Formula, Symmetry, System, Theory, Remark, Result, measured
CsFeF6, #166, -, r2SCAN+rVV10, doubtful, CBM effective mass 5.66 mₑ, -
Nb2NiSi2, #71, -, r2SCAN+rVV10, -, ΔE_f -0.78 eV atom⁻¹, -
Cu2IrAg, Pmmm, on the lattice of Ru2IrAg, r2SCAN meta-GGA, -, DOS within ~0.2 eV of E_F 0.817 states/eV per atom; average Fermi velocity 3.759 10⁵ m/s; ħω_p (directional average) 5.383 eV; ⟨ρλ⟩ (orientational average) 8.449 10⁻¹⁶ Ω m², -
Sc2RuNi, P4/mmm, -, AM05, -, volume 15.6 A^3/atom, -
ZnCd4SSe4, Imm2, +4.5% shear strain between [100] and [010], MACE-MPA-0 (machine-learned potential), without LO-TO splitting, ω_max(Γ) 256 cm⁻¹, -
ordered Cd0.4Hg0.6Te, #119, -, SevenNet-l3i5 (machine-learned potential), -, ΔE_f -0.29 eV atom⁻¹, -
La2YMoO6, #1, -, WC, not the ground state, maximum local spin moment 2.342 μ_B, -
ordered CaS0.5Te0.5, #123, -, r2SCAN meta-GGA, without LO-TO splitting, ω_max(Γ) 239 cm⁻¹, -
B19 MoIr, Pmma, -, r2SCAN meta-GGA, -, volume 14.8 A^3/atom, volume 14.64 Å³/atom (diffraction)
TaW2B6, #166, -, HSE06 hybrid DFT, -, softest optical mode frequency at q = 0 (negative if unstable) 102.2 cm⁻¹, -
V5Ni, P2/m, +0.5% biaxial strain in the (001) plane, HISS, -, calculated E_gap 0.00 eV, -
Ag2PtPd, #123, -, MS1, -, ΔE_f 0.04 eV atom⁻¹, -